ordered Mg$_{0.4}$Cd$_{0.6}$Te in #44, on the lattice of Mg2Zn3Te5 / DFT-PBEsol / calculated E$_g$^dir 1.666 eV; vs expt.: Mg0.4Cd0.6Te (alloy, F-43m): band gap = 2.35 eV (film, 5 K)
Sr$_2$Cu$_5$Cd$_5$ in #187 / DFT-PBE (remark: doubtful) / mean atomic volume 21 Å^3/atom
GeSe, sheet / DFT-PBEsol / frequency of the lowest Γ-point optical mode (negative values denote imaginary frequencies) 71.69 1/cm
TiCoNi$_2$Al$_2$ in #38, +1.6% uniaxial strain along [010], other dimensions held / MACE-MPA-0 (machine-learned potential) / E$_{strain}$ 2.731 meV atom⁻¹ / uniaxial stress (+ tensile, − compressive) 4.288 GPa
GeHf$_2$N$_4$ in #6 / DFT-PBE / average distance from the Hf site to its 4 nearest neighbors 2.041 Å
ordered In$_{0.75}$Al$_{0.25}$N in #6, +1% uniaxial strain along [100] / DFT (LDA) / hole effective mass (harmonic mean over directions) 0.158 m_0
SnGe$_2$ in #164 / DFT (LDA) (remark: doubtful) / mean density of states in a window of roughly ±0.2 eV centred on E$_F$ 0.036 states/eV per atom
BaCr$_2$Al$_2$O$_7$ in #63 / DFT-r2SCAN / magnetization M 0.5 Bohr magnetons per atom
ordered Sn$_{0.5}$Si$_{1.5}$GeC in #25, -2.4% biaxial strain in the (100) plane / DFT-PBEsol / largest C–ligand distance in the first coordination shell 2.035 Å / strain perpendicular to the (100) plane 2.227 %
demicheleite-(Cl) (BiSCl), +3% biaxial strain in the (001) plane, other dimensions held / r2SCAN+D4 / calculated energy band gap 2.1 eV; vs expt.: unstrained BiSCl (Pnma): band gap = 1.89 eV (experimental value quoted from Springer Materials)
ordered Ge$_{0.25}$Si$_{0.75}$ in #115 / WC / elastic stiffness c33 141.5 GPa / elastic stiffness c44 69.86 GPa
ordered Cd$_{0.5}$Zn$_{0.5}$Se$_{0.5}$Te$_{0.5}$ in #160, -2.4% biaxial strain in the (10-10) plane / Stillinger-Weber (force field) / E$_{strain}$ 10.07 meV atom⁻¹ / mean biaxial stress (tension positive) -2.478 GPa
ReB4 in Immm, +2.25% biaxial strain in the (010) plane, other dimensions held / DFT (LDA) / mean density of states in a window of roughly ±0.2 eV centred on E$_F$ 0.223 states/eV per atom
Al3Cu2 in P-3m1 / DFT-PBEsol / mean density of states in a window of roughly ±0.2 eV centred on E$_F$ 0.261 states/eV per atom / ħω_p (directional average) 6.160 eV / ab-plane unscreened plasma frequency 6.366 eV / Drude plasma frequency for light polarized along c 5.725 eV / direction-averaged ρλ 13.09 10⁻¹⁶ Ω m² / in-plane ρλ product 12.53 10⁻¹⁶ Ω m²
SiO2 in P6422, -0.8% biaxial strain in the (0001) plane / DFT-PBEsol / average electron effective mass 0.53 m_0; vs expt.: SiO2 (amorphous): electron mass = 0.5 m_e (film, tunnelling effective mass, thermally grown thin oxide, Fowler-Nordheim tunnelling)
TiSnTe4, sheet / DFT-PBEsol / WF 5.1 eV